Computed values

We ran DFT-PBEsol on the neutral O vacancy (next to 1 Nb and 1 Ti) in K3TiNb2O9 [P-3m1] (30-atom supercell) and found that its N(E) within ~0.4 eV of E_F is 0.000 states/eV per atom.
When Tl5In3Zr2Te8 [P1] is calculated with DFT-r2SCAN, the volumetric mass density is 6.976 g/cm³, the avg. NN distance r_NN is 3.026 Å, the cell length a is 7.679 Å, the unit-cell edge length b is 8.654 Å, the lattice parameter c is 9.914 Å and the Tl–neighbour distance averaged over the 4 closest atoms is 3.329 Å.
When a neutral Al-on-Nb antisite in TiAlNb2C4 [P-1] (32-atom cell, from the pure elements) is calculated with PET-MAD-S 1.6 (machine-learned potential), the ΔE_f is 2.17 eV.
We ran DFT-r2SCAN on Mg substituting for Sc in Sc4Rh7Ge6 [Im-3m] (1-in-8 replacement) and found that its energy of substitution is 1.54 eV.
When As substituting for Sb in ordered AlP0.5Sb0.5 [I-42d] (1-in-16 replacement) is calculated with DFT-HSE06, the calculated largest spacing between adjacent energy levels near the Fermi level is 1.802 eV and the calculated energy of the lowest unoccupied state relative to the highest occupied state is 1.802 eV.
When the neutral Sn vacancy (next to 2 Ge, 1 Si and 1 Sn) in ordered Sn0.375Si0.125Ge0.5 [Amm2] (32-atom supercell) is calculated with DFT-PBEsol (remark: doubtful: a label or description may not fit the structure that was computed), the N(E) within ~0.4 eV of E_F is 0.252 states/eV per atom.
When the neutral Al self-interstitial in MoAl12 [Im-3] (52-atom supercell) is calculated with SCAN+rVV10 (remark: doubtful), the N(E) within ~0.4 eV of E_F is 0.304 states/eV per atom.
We ran MACE-MPA-0 (machine-learned potential) on a neutral interstitial B atom in Sr4TaTi3O12 [Im-3m] (40-atom cell, μ_i = μ_i(pure element)) and found that its ΔE_f is 5.20 eV.
We ran DFT (LDA) on Se substituting for Sb in Sr2CdAsSb [Cmc21] (1-in-6 replacement) and found that its calculated largest spacing between adjacent energy levels near the Fermi level is 0.284 eV and its calculated energy of the lowest unoccupied state relative to the highest occupied state is 0.000 eV.
When the neutral As vacancy (site 2 of 4) in Ga5AlAs4Sb2 [Pmm2] (24-atom supercell) is calculated with DFT-PBEsol (remark: doubtful), the total spin moment m_s of the cell is 0.318 Bohr magnetons and the largest on-site spin moment is 0.033 Bohr magnetons.
When SnGe2SiSe7S [P1] is calculated with WC (remark: doubtful: it includes the strain energy of another functional's geometry), the SnGe2SiSe8–SnGe2SiS8 mixing energy (P2 endmembers as reference) is -2.567 meV per atom.
When La2MnReIn10 [I4/mmm] is calculated with SevenNet-0 (machine-learned potential), the average volume per atom is 24.8 Å³/atom.
We ran rev-vdW-DF2 on the neutral Pt vacancy in Mg4YPt2 [P42/mnm] (28-atom supercell) and found that its N(E) within ~0.4 eV of E_F is 0.519 states/eV per atom.
When Pd9Ag2Sn [P4/mmm] is calculated with r2SCAN+D3(BJ)-ATM, the N(E) within ~0.4 eV of E_F is 0.779 states/eV per atom.
When wolframite-type MgMoO4 [P2/c] is calculated with DFT-HSE06, the calculated largest spacing between adjacent energy levels near the Fermi level is 3.962 eV and the calculated energy of the lowest unoccupied state relative to the highest occupied state is 3.962 eV. Experimentally, MgMoO4 (C2/m) has an optical gap of 4.97 eV (the energy at which the edge's Urbach tails converge, from 100 to 500 K, by optical absorption, on a single crystal).
When the (1 1 0) facet of ZrSnTe4 [Imma] (d_slab = 14.0 Å) is calculated with DFT-r2SCAN, the work function Φ is 5.45 eV.